{"formula": "Sn1 Te4 W1", "sg": "P-6m2", "case": "+3% biaxial strain in (0001), no Poisson relaxation", "xc": "rev-vdW-DF2", "N(E) within ~0.2 eV of E_F [states/eV per atom]": 0.401, "avg. in-plane stress (+ = tension) [GPa]": 2.807}
{"formula": "H7 Re1 Sr3", "sg": "P6_3/mmc", "case": "uniaxially strained by -1.5% along [0001]", "xc": "PBEsol", "remark": "doubtful", "directionally averaged hole effective mass (harmonic mean) [m_0]": 2.168}
{"formula": "WMoSe4", "sg": "P-3m1", "xc": "HSE06@PBE", "theoretical band gap [eV]": 1.3, "observed": "Mo0.5W0.5Se2 (monolayer, P63/mmc): optical gap 1.57 eV (monolayer, 300 K, photoluminescence)"}
{"formula": "GaLuO3", "sg": "R3", "xc": "PET-MAD-S 1.6 (machine-learned potential)", "stiffness matrix element C44 [GPa]": 40.12}
{"formula": "Fe1 Hg1 Ni1 Pb1", "sg": "P4mm", "xc": "PET-OMat-S (machine-learned potential)", "mean atomic volume [Å³ per atom]": 18}
{"formula": "Bi1 Br6 Cs2 Li1", "sg": "Fm-3m", "xc": "PBEsol", "mean atomic volume [Å³ per atom]": 34}
{"formula": "hexagonal lanthanum oxysulfide", "case": "+2.4% biaxial strain in (11-20), no Poisson relaxation", "xc": "HSE06@PBE", "theoretical minimum direct band gap [eV]": 4.620}
{"formula": "Ge1 Sc2 Se2 Te2", "sg": "Imm2", "xc": "PET-OMAD-S (machine-learned potential)", "mean atomic volume [Å³ per atom]": 25}
{"formula": "fluorite-type MgF2", "sg": "Fm-3m", "xc": "PBE", "mean atomic volume [Å³ per atom]": 10, "observed": "MgF2 (P42/mnm): volume 10.73 Å³/atom (diffraction)"}
{"formula": "Co1 Ir3 Ni2 Si3", "sg": "P3m1", "xc": "r2SCAN", "mean atomic volume [Å³ per atom]": 14}
{"formula": "diopside (calcium magnesium metasilicate)", "xc": "r2SCAN", "shortest O–neighbor distance in the first coordination shell [Å]": 1.591, "distance from O to its farthest first-shell neighbor [Å]": 1.688}
{"formula": "hexagonal yttrium oxysulphide", "sg": "P-3m1", "case": "ε_biax = +2% in the (11-20) plane", "xc": "HSE03", "theoretical band gap [eV]": 3.7, "observed": "unstrained Y2O2S (P-3m1): band gap 4.7 eV"}
{"formula": "Br4 Cd1 Sn1", "sg": "P4/nmm", "xc": "LDA", "theoretical band gap [eV]": 0.2}
{"formula": "YScAl2N4", "sg": "Pmmm", "xc": "AM05", "remark": "doubtful: it includes the strain energy of another functional's geometry", "formation enthalpy [eV per atom]": -1.4}
{"formula": "VSiC2", "sg": "P63mc", "case": "on the lattice of TaSiC2", "xc": "PBEsol", "N(E) within ~0.2 eV of E_F [states/eV per atom]": 0.584}
{"formula": "B2 TaRu", "xc": "PBE", "remark": "without LO-TO splitting", "highest phonon wavenumber at q = 0 (without LO–TO splitting) [cm-1]": 137}
{"formula": "niobium dioxide bromide", "sg": "P4/mmm", "xc": "PBE", "formation enthalpy [eV per atom]": -2.0}
{"formula": "beta-silicon nitride", "case": "ε_biax = +1.5% in the (11-20) plane", "xc": "PBE+D3(BJ)", "electron band mass [m_0]": 0.50, "observed": "Si3N4 (amorphous): electron mass 0.5 m_e (film, approximate value)"}
{"formula": "Pb3 Se2 Sn1 Te2", "sg": "Pm", "xc": "rev-vdW-DF2", "average Pb-site bond length (3 nearest neighbors) [Å]": 3.109}
{"formula": "Cu2 In1 Lu1 O4", "sg": "P-3m1", "xc": "PBEsol", "mean atomic volume [Å³ per atom]": 14}
{"formula": "Ga2PAs", "sg": "P3m1", "case": "on the lattice of Al2PAs", "xc": "PBE", "directionally averaged hole effective mass (harmonic mean) [m_0]": 0.142}
{"formula": "Al3 As2 Ga3 N3 P1", "sg": "P31m", "case": "ε_biax = -1.2% in the (0001) plane", "xc": "PBEsol", "unit-cell edge length a [Å]": 6.064, "unit-cell edge length c [Å]": 5.960, "density [g cm⁻³]": 4.487, "mean nearest-neighbor separation [Å]": 2.044, "shortest As–neighbor distance in the first coordination shell [Å]": 2.338, "distance from As to its farthest first-shell neighbor [Å]": 2.426}
{"formula": "Co2 Pb1 V1", "sg": "Fm-3m", "xc": "PBE", "density [g cm⁻³]": 10.87, "mean nearest-neighbor separation [Å]": 2.652, "unit-cell edge length a [Å]": 6.124, "average Pb-site bond length (8 nearest neighbors) [Å]": 2.652}
{"formula": "ordered Ge0.5Si2.5N4", "sg": "Pm", "case": "uniaxially strained by -1.5% along [010]", "xc": "PBE", "energy relative to the unstrained structure [meV per atom]": 3.778, "uniaxial stress (tension positive) [GPa]": -7.274}
{"formula": "WSe3", "sg": "Pm-3m", "xc": "PBE", "remark": "doubtful: it includes the strain energy of another functional's geometry", "ΔE relative to P4/ncc [meV per atom]": 283.1}
{"formula": "Mo1 O5 W1", "sg": "I4mm", "case": "at p = 3 GPa", "xc": "PBE+SOC", "mean atomic volume [Å³ per atom]": 18}
{"formula": "C54 TiGe2", "sg": "Fddd", "case": "-0.75% biaxial strain in the (001) plane", "xc": "PBEsol", "mean atomic volume [Å³ per atom]": 15, "observed": "unstrained TiGe2 (Fddd): volume 15.97 Å³/atom (diffraction)"}
{"formula": "Ni2 S1 Sc2 Sn1", "sg": "R3m", "xc": "PBEsol", "mean atomic volume [Å³ per atom]": 17}
{"formula": "Cl2 Cs1 Cu1", "sg": "Cmcm", "xc": "PET-OMAD-S (machine-learned potential)", "formation enthalpy [eV per atom]": -1.2}
{"formula": "Cd1 Hg1 S1 Se1", "sg": "P3m1", "xc": "PBEsol", "mean atomic volume [Å³ per atom]": 27}
{"formula": "Au1 Li3 Se2", "sg": "Cmme", "xc": "PBEsol", "density [g cm⁻³]": 4.207, "mean nearest-neighbor separation [Å]": 2.379, "unit-cell edge length a [Å]": 7.660, "cell length b [Å]": 8.148, "unit-cell edge length c [Å]": 9.505, "average Au-site bond length (2 nearest neighbors) [Å]": 2.419}
{"formula": "Ga1 N4 Sc1 Y2", "sg": "P-42m", "xc": "PET-OMat-S (machine-learned potential)", "shear modulus (VRH average) [GPa]": 42.75, "VRH Young's modulus [GPa]": 114.8, "stiffness matrix element C11 [GPa]": 167.5, "stiffness matrix element C12 [GPa]": 104.5, "stiffness matrix element C13 [GPa]": 101.2, "stiffness matrix element C33 [GPa]": 151.3}